DFT results

## rhombohedral AlGaLu<sub>2</sub>O<sub>6</sub> (R3)
MACE-MPA-0 (machine-learned potential) results
elastic tensor component C<sub>44</sub>: 74.68 GPa

## Sn<sub>2</sub>ZrS<sub>3</sub>Se<sub>3</sub>, free-standing 2D crystal, on the lattice of TiSn2S3Se3
LDA results
remark: doubtful
EA: 6.0 eV

## tetragonal ordered Sn<sub>0.0625</sub>Ge<sub>0.0625</sub>Si<sub>0.875</sub> (P-42m)
GGA-PBE results
calculated E<sub>gap</sub>: 0.3 eV

## monoclinic SnSi<sub>4</sub>C (Cm), -0.75% biaxial strain in the (010) plane
GGA-PBE results
strain energy E<sub>s</sub>: 1.294 meV atom⁻¹
average in-plane stress (tensile positive): -1.427 GPa

## monoclinic Zn<sub>6</sub>MgO<sub>7</sub> (C2/m)
MACE-MPA-0+D3(BJ) (machine-learned potential) results
softest optical mode frequency at q = 0 (negative if unstable): 121.7 cm⁻¹

## tetragonal CoFeNi (I4mm)
MEAM (force field) results
softest optical mode frequency at q = 0 (negative if unstable): 130.3 cm⁻¹

## zincblende GaAs (F-43m)
r2SCAN+D4 results
arithmetic mean of the Voigt and Reuss shear moduli: 47.19 GPa
isotropic Young's modulus in the Voigt–Reuss–Hill (VRH) scheme: 117.1 GPa
elastic tensor component C<sub>11</sub>: 119.3 GPa
elastic tensor component C<sub>12</sub>: 53.26 GPa
elastic tensor component C<sub>44</sub>: 59.97 GPa
measured: shear modulus = 47 GPa (polycrystal, 298 K), Young's modulus = 120.4 GPa (zincblende, isotropic polycrystal average), C11 = 118.8 GPa (zinc blende), C12 = 53.8 GPa (zinc blende, 300 K), C44 = 59.4 GPa (at room temperature, on a single crystal)

## rhombohedral Mg<sub>2</sub>PbI<sub>6</sub> (R3m), -1.6% uniaxial strain along [0001]
PBE+D3(BJ) results
calculated E<sub>gap</sub>: 2.4 eV

## rhombohedral LuY<sub>3</sub>O<sub>6</sub> (R3), +1.2% biaxial strain in the (0001) plane
GGA-PBE results
strain energy E<sub>s</sub>: 3.683 meV atom⁻¹
average in-plane stress (tensile positive): 3.527 GPa

## monoclinic MoW<sub>3</sub>VC<sub>4</sub>N (Cm), +0.75% uniaxial strain along [100]
r²SCAN results
maximum distance from Mo to its first-shell neighbors: 2.214 Å
mean ε<sub>trans</sub>: -0.142 %

## Fe2MnNi5 (Pmmm)
SevenNet-0 (machine-learned potential) results
softest optical mode frequency at q = 0 (negative if unstable): 113.5 cm⁻¹

## PbSeO<sub>3</sub>, free-standing 2D crystal, +1.5% biaxial strain in its plane
GGA-PBEsol results
E<sub>vac</sub> − E<sub>VBM</sub>: 6.0 eV

## orthorhombic Fe<sub>8</sub>GdAsP<sub>4</sub> (Pmmn)
PBE+U results
maximum spin magnetic moment on a single atom: 6.930 μB

## WMoSSe3 (P3m1), +2% uniaxial strain along [11-20], other dimensions held
GFN1-xTB (tight binding) results
electron effective mass m*: 0.90 m_0

## rhombohedral ordered Ga<sub>0.5</sub>In<sub>0.5</sub>N (R-3m)
GGA-PBEsol results
remark: doubtful
orientationally averaged electronic relative permittivity ε<sub>r</sub>,∞: 9.659
directionally averaged long-wavelength refractive index: 3.108

## Cu3Au-type ZnPt<sub>3</sub>
LDA results
mean atomic volume: 14 Å³ per atom
measured: volume = 14.75 Å³/atom (diffraction)

## beta-TeO<sub>3</sub>, +2.25% shear strain between [0001] and [11-20]
HSE06+D3(BJ) results
calculated minimum vertical band gap: 2.771 eV

## KCr3NbO9 (Pmn21)
PBE+U results
formation enthalpy: -2.3 eV per atom

## tetragonal SnAu<sub>2</sub>Sc<sub>2</sub> (P4/mbm)
r²SCAN results
calculated E<sub>gap</sub>: 0.0 eV

## rhombohedral V<sub>2</sub>Cd<sub>2</sub>BaO<sub>8</sub> (R-3)
PBE+U results
maximum spin magnetic moment on a single atom: 0.000 μB

## orthorhombic Ag<sub>3</sub>Zn (Cmmm)
GGA-PBE results
density of electronic states g(E) within roughly 0.2 eV on either side of the Fermi level: 0.230 states/eV per atom
avg. Fermi velocity v<sub>F</sub>: 11.43 10⁵ m/s

## trigonal ZnHgCdS<sub>3</sub> (P3m1), -1% biaxial strain in the (0001) plane
GGA-PBE results
remark: without LO-TO splitting
highest Γ-point phonon frequency: 309 cm⁻¹

## stannite Cu2ZnGeSe4 (I-42m)
GGA-PBE results
a: 5.660 Å
lattice constant c: 11.31 Å
calculated density: 5.325 g/cm³
nearest-neighbor distance averaged over all atoms: 2.434 Å
minimum distance from Zn to its nearest neighbors: 2.511 Å
maximum distance from Zn to its first-shell neighbors: 2.511 Å
measured: a = 5.61, c = 11.046 Å (diffraction), density = 5.52 g/cm³ (stannite, X-ray)

## hexagonal CrTaN<sub>2</sub> (P-6m2)
GGA-PBE results
remark: not the ground state
calculated density: 11.13 g/cm³
nearest-neighbor distance averaged over all atoms: 2.123 Å
a: 2.870 Å
lattice constant c: 5.458 Å
mean Cr-site bond distance (CN = 6): 2.098 Å